Computed values

Ag2CuAl [P3m1], at 2.5 GPa by r2SCAN → unit cell dimension a 2.821 Å, unit-cell parameter c 8.731 Å, ρ 8.453 g/cm3, average nearest-neighbor distance 2.623 Å, average nearest-neighbor distance at the 12-coordinate Al site 2.727 Å
trigonal MoReS3Se [P3m1, No. 156] by PBE+D3(BJ) → unit cell dimension a 3.211 Å, unit-cell parameter c 12.01 Å, ρ 7.078 g/cm3, average nearest-neighbor distance 2.417 Å
NiAsSe3 [C2/m] by rev-vdW-DF2 → unit cell dimension a 6.567 Å, unit-cell edge length b 11.06 Å, unit-cell parameter c 6.123 Å, ρ 5.883 g/cm3, average nearest-neighbor distance 2.441 Å, conventional unit cell angle β 109.9 degrees
Ca2TiSnO6 [Pmm2], at 8 GPa by PBEsol → unit cell dimension a 3.871 Å, unit-cell edge length b 7.707 Å, unit-cell parameter c 3.975 Å, ρ 4.798 g/cm3, average nearest-neighbor distance 2.001 Å, shortest O–neighbor distance in the first coordination shell 1.805 Å
tetragonal BaCaNb2O6 [P4/mmm, No. 123], -3% (001) biaxial strain by PBEsol → unit cell dimension a 3.906 Å, unit-cell parameter c 8.196 Å, ρ 6.097 g/cm3, average nearest-neighbor distance 2.134 Å, shortest Ca–neighbor distance in the first coordination shell 2.762 Å, distance from Ca to its farthest first-shell neighbor 2.772 Å
fcc nickel by PBE → unit cell dimension a 3.516 Å, ρ 8.966 g/cm3, average nearest-neighbor distance 2.487 Å [expt.: a = 3.52 Å (fcc, 298 K), density = 8.902 g/cm³ (99.95% pure)]
HfSeTe, two-dimensional crystal by PBE → unit cell dimension a 3.853 Å, unit-cell edge length b 6.693 Å, average nearest-neighbor distance 2.756 Å, distance between the outermost atomic planes 3.695 Å, shortest Hf–neighbor distance in the first coordination shell 2.685 Å, distance from Hf to its farthest first-shell neighbor 2.897 Å
rhombohedral Mg2TiGeO6 [R3, No. 146], uniaxial strain ∥ [0001]: -0.8% by PBEsol → unit cell dimension a 5.024 Å, unit-cell parameter c 13.65 Å, ρ 4.424 g/cm3, average nearest-neighbor distance 1.902 Å, shortest Ge–neighbor distance in the first coordination shell 1.852 Å, distance from Ge to its farthest first-shell neighbor 1.990 Å
tetragonal InPS4 [I-4, No. 82], uniaxial strain ∥ [001]: +1.5% by PBEsol → unit cell dimension a 5.602 Å, unit-cell parameter c 9.091 Å, ρ 3.190 g/cm3, average nearest-neighbor distance 2.128 Å, shortest P–neighbor distance in the first coordination shell 2.056 Å, distance from P to its farthest first-shell neighbor 2.056 Å [expt.: unstrained InPS4 (I-4): a = 5.6, c = 9.02 Å (structure determination); unstrained InPS4 (tetragonal, I-4): density = 3.16 g/cm³]
trigonal Mg2CdZn3O6 [P3m1, No. 156], -2.4% (11-20) biaxial strain by PBEsol → unit cell dimension a 3.013 Å, unit-cell parameter c 14.67 Å, ρ 6.382 g/cm3, average nearest-neighbor distance 2.090 Å, shortest Mg–neighbor distance in the first coordination shell 2.060 Å, distance from Mg to its farthest first-shell neighbor 2.119 Å
orthorhombic ZrPtSi2 [Pmn21, No. 31], +2.4% (010) biaxial strain by PBE → unit cell dimension a 4.190 Å, unit-cell edge length b 5.684 Å, unit-cell parameter c 5.478 Å, ρ 8.720 g/cm3, average nearest-neighbor distance 2.615 Å, shortest Zr–neighbor distance in the first coordination shell 2.818 Å
rhombohedral YNbCS [R3m, No. 160], under an applied pressure of 6 GPa by r2SCAN → unit cell dimension a 3.415 Å, unit-cell parameter c 18.22 Å, ρ 6.113 g/cm3, average nearest-neighbor distance 2.365 Å, shortest S–neighbor distance in the first coordination shell 2.583 Å, distance from S to its farthest first-shell neighbor 2.782 Å
rhombohedral Ga4Cl7 [R-3m, No. 166], under an applied pressure of 4 GPa by r2SCAN → unit cell dimension a 6.584 Å, unit-cell parameter c 40.24 Å, ρ 3.475 g/cm3, average nearest-neighbor distance 2.377 Å, shortest Cl–neighbor distance in the first coordination shell 2.151 Å, distance from Cl to its farthest first-shell neighbor 2.334 Å
AlIn3P2As2 [Pm] by PBEsol → unit cell dimension a 5.866 Å, unit-cell edge length b 4.146 Å, unit-cell parameter c 8.323 Å, ρ 4.784 g/cm3, average nearest-neighbor distance 2.487 Å, conventional unit cell angle β 90.10 degrees
YbMn2Sb2 [P-3m1], -2% biaxial strain in the (0001) plane by PBEsol → unit cell dimension a 4.260 Å, unit-cell parameter c 7.400 Å, ρ 7.518 g/cm3, average nearest-neighbor distance 2.689 Å, shortest Mn–neighbor distance in the first coordination shell 2.586 Å, distance from Mn to its farthest first-shell neighbor 2.907 Å [expt.: unstrained YbMn2Sb2 (P-3m1): a = 4.526, c = 7.445 Å (X-ray diffraction)]
monoclinic Pb2NiV2O8 [P21/m, No. 11] by PBE+U → unit cell dimension a 7.530 Å, unit-cell edge length b 6.470 Å, unit-cell parameter c 8.964 Å, conventional unit cell angle β 112.4 degrees